Simulation summary

PET-MAD-S 1.6 (machine-learned potential) run on rock-salt indium monoselenide (Fm-3m, #225), at 1.5 GPa finished: cell volume per atom = 25 Å³/atom
rev-vdW-DF2 run on Hf₂TiS₆ (C2/m, #12) finished: cell volume per atom = 21 Å³/atom
PBEsol run on Ta₃NbFe₄Co₄Ga₄ (P-43m, #215), at 2 GPa finished: length of lattice vector a = 5.844 angstrom, crystallographic density Dx = 11.43 g/cc, mean nearest-neighbour distance = 2.528 angstrom, minimum first-shell coordination distance d_min of Ta = 2.529 angstrom, first-shell Ta bond distance (max.) = 2.531 angstrom, ΔV/V = -0.840 %
r2SCAN+SOC run on MgCrRh₂ (P4/mmm, #123) finished: net magnetization = 0.6 Bohr magnetons per atom
HSE06 run on Mg₂ZnAs₂ (Ibam, #72) (remark: doubtful) finished: calculated energy band gap = 0.3 eV
SevenNet-l3i5 (machine-learned potential) run on Cu (Fm-3m) finished: cell volume per atom = 12 Å³/atom [experiment: volume 11.79 Å³/atom (293 K, diffraction)]
r2SCAN-L run on Ir₃Pd₅ (P4/mmm, #123) finished: DOS within ~0.2 eV of EF = 1.657 states/eV per atom
r²SCAN run on CdTi₂C (R-3m, #166) finished: DOS within ~0.2 eV of EF = 0.476 states/eV per atom, average vF = 3.605 10⁵ m/s
HSE06+D3 run on C₅H₅Cl₃Ti (P2₁/m, #11), at 1.5 GPa finished: calculated minimum vertical band gap = 3.823 eV, direction-averaged hole mass mh (harmonic mean) = 3.949 m_0
PET-OMat-S (machine-learned potential) run on Co₄CuSe₈ (F-43m, #216) finished: Hill shear modulus = 16.92 GPa, E_VRH = 46.12 GPa, stiffness matrix element C11 = 75.43 GPa, stiffness matrix element C12 = 46.24 GPa, stiffness matrix element C44 = 18.68 GPa, Poisson's ratio (Voigt–Reuss–Hill average) = 0.363
MACE-MPA-0 (machine-learned potential) run on W2Ru5Cu (Amm2) finished: cell volume per atom = 14 Å³/atom
HSE06+D3 run on Sn₆H₁₆O₄P₂ (P-1, #2), (100) biaxial strain, ε = -0.75% finished: calculated minimum vertical band gap = 3.761 eV, direction-averaged hole mass mh (harmonic mean) = 1.354 m_0, elastic strain energy = 0.185 meV per atom, average in-plane stress (tensile positive) = -0.109 GPa
MACE-MPA-0 (machine-learned potential) run on Ca₂AlSbO₆ (Fm-3m, #225) finished: B0 = 162 GPa
PBEsol+D3(BJ) run on C₁₀H₄Cl₅NO₂S (P-1, #2), -3% uniaxial strain parallel to [001] finished: electron band mass = 3.88 m_0
WC run on HfPt₃Zn₂ (P4/mmm, #123), fixed VPt₃Zn₂ cell finished: DOS within ~0.2 eV of EF = 0.361 states/eV per atom
HSE06 run on AgAlGeS4 (C2) (remark: doubtful: it includes the strain energy of another functional's geometry) finished: energy per atom referenced to the I-4 atomic arrangement = 54.66 meV per atom